Calculated properties

formula; symmetry; case; theory; remark; result; observed
VNb2CN2 (0 0 1) surface; I4/mmm, #139; film 20.0 angstroms in thickness; PBEsol; -; electronic DOS in a window of about ±0.2 eV centered on the Fermi energy 0.547 states/eV per atom; -
Pt2GeCO2 (0 1 0) surface; Pc, #7; film 16.2 angstroms in thickness; PBE; doubtful: it includes the strain energy of another functional's geometry; surface formation energy 0.64 J/m^2; -
MoNbN2; P-6m2, #187; point defect W_Mo, on 1 of 9 sublattice sites; PBEsol; -; "cell length a 2.891 Å; c-axis length 5.679 Å; average nearest-neighbor distance at the 6-coordinate dopant site 2.154 Å; lattice volume change on a per-atom basis 0.065 %"; -
Cu2ZnGeSe4; I-4; Mn substituting for Cu (site 1 of 2), 10% Mn; PBE; doubtful: the moment doesn't fit the electron count, so bands are partly filled on this k-mesh; "net magnetic moment of the simulation cell (spin only) 4.266 μB; maximum site-projected spin moment 4.309 μB"; -
Ge3Si3N8; P-6, #174; point defect In_Ge, on 1 of 6 sublattice sites; PBEsol; -; substitution energy E_sub 2.94 eV; -
Sn2SiGeO8; Immm, #71; -; rVV10; -; theoretical bandgap 0.93 eV; -
CsCl-type ruthenium monosilicide (1 1 0) surface; -; film 8.3 angstroms in thickness; MACE-MPA-0 (machine-learned potential); -; surface formation energy 1.73 J/m^2; -
GaIn3P4 (11-20) surface; R3m, #160; film 6.1 angstroms in thickness; PBE+D3; -; electron affinity (EA) 4.53 eV; -
Zr3HfO8 (0 0 1) surface; Immm, #71; film 6.9 angstroms in thickness; AM05; doubtful: it includes the strain energy of another functional's geometry; surface formation energy 0.75 J/m^2; -
Ga2In3Sb2As3; Cm, #8; neutral point defect H_i, 30-atom supercell, elemental reference states; RPBE; doubtful: it includes the strain energy of another functional's geometry; E_f 1.01 eV; -
pyrite-type OsS2; Pa-3; -; PBE; -; "cell length a 5.661 Å; D_calc 9.311 g/cc; mean nearest-neighbour (NN) spacing 2.310 Å; closest atom–atom distance 2.284 Å"; a = 5.63 Å (C2 (pyrite type), diffraction), density 9.47 g/cm³ (cubic)
Ag2CsCl2Br; P21/m, #11; -; PBEsol; doubtful; hole effective mass (harmonic mean over directions) 1.789 m_e; -
alpha-germanium selenide; -; free-standing 2D crystal, 1-layer slab; rev-vdW-DF2; -; "mean nearest-neighbour (NN) spacing 2.539 Å; out-of-plane distance between the outermost atoms 2.604 Å; cell length a 3.958 Å; b-axis lattice constant 4.229 Å"; -
GaIn3N4; P-43m, #215; point defect Zn_In, on 1 of 12 sublattice sites; optB88-vdW; doubtful: it includes the strain energy of another functional's geometry; substitution energy E_sub 1.03 eV; -
Li2MnSiO4 (lithium manganese silicate); Fmm2, #42; -; PBEsol; -; "cell length a 6.239 Å; b-axis lattice constant 6.248 Å; c-axis length 8.500 Å"; -
BiNbLi2O6; R3, #146; point defect W_Nb, on 1 of 4 sublattice sites; PBEsol; -; "cell length a 5.365 Å; c-axis length 14.25 Å; average nearest-neighbor distance at the 6-coordinate dopant site 1.947 Å; lattice volume change on a per-atom basis 0.479 %"; -
Mo3WZrHf; R3m, #160; point defect Re_Mo, on 1 of 12 sublattice sites; PBEsol; -; "cell length a 5.304 Å; c-axis length 13.08 Å; average nearest-neighbor distance at the 6-coordinate dopant site 2.653 Å; lattice volume change on a per-atom basis -0.149 %"; -
Ga5PAs4 (11-20) surface; R3m, #160; film 4.0 angstroms in thickness; LDA; -; theoretical bandgap 1.54 eV; bulk GaP0.2As0.8 (alloy, F-43m): band gap 1.65 eV (300 K, direct, electroreflectance)
GaLaSb2 (1 1 0) surface; C2221, #20; film 4.3 angstroms in thickness; PET-OMat-S (machine-learned potential); -; surface formation energy 0.68 J/m^2; -
NiTaSi2; Pmn21, #31; -; PBE; -; theoretical bandgap 0.00 eV; -
Li7SbO6; R3; neutral Li vacancy (site 3 of 3), 28-atom cell, from the pure elements; PBEsol; -; E_f 3.94 eV; -
Hf4ZrN5; Immm; -; LAK; -; theoretical bandgap 0.00 eV; -
BN; -; (110) film, about 9 Å thick; HSE06@PBE; -; theoretical bandgap 3.77 eV; -
InSe (indium monoselenide); Pnnm, #58; (0 1 0) facet, film 11.1 angstroms in thickness; PBEsol; -; vacuum work function 4.24 eV; InSe (R3m): work function 4.5 eV ((001) face, XPS secondary-electron cutoff)
YScN2; C2/m; (010) surface, 8.3 Å film; PW91; -; IP 2.94 eV; -
CdZn2S3 (1 0 0) surface; Cmc21, #36; film 11.9 angstroms in thickness; HSE06@PBE; -; theoretical minimum direct band gap 3.275 eV; -
Pb3STe2; I4/mmm; (100) surface, 11.1 Å film; LDA; -; electron affinity (EA) 4.47 eV; -
TiBr3; R-3; sheet, 1 layer; r²SCAN; -; maximum site-projected spin moment 0.851 μB; -
NaO4I; C2/c, #15; point defect N_O, on 1 of 16 sublattice sites; LAK; doubtful: it includes the strain energy of another functional's geometry; substitution energy E_sub 4.61 eV; -
GaInSSe; P3m1, #156; point defect As_S (next to 3 In), on 1 of 8 sublattice sites; PBE+D3(BJ); -; substitution energy E_sub 2.07 eV; -
GaInO3; R32, #155; point defect N_O (next to 2 Ga and 2 In), 16.7% N doping; PBE0@PBE; doubtful; theoretical largest spacing between adjacent energy levels near the Fermi level 2.079 eV; undoped GaInO3 (β-Ga2O3 type, C2/m): band gap 3.3 eV (approximate)
Ni4Pt2Fe (11-20) surface; R-3m, #166; film 5.3 angstroms in thickness; PBE; -; "mean nearest-neighbour (NN) spacing 2.450 Å; z_max − z_min of the slab's atomic positions 4.107 Å; closest atom–atom distance 2.356 Å"; -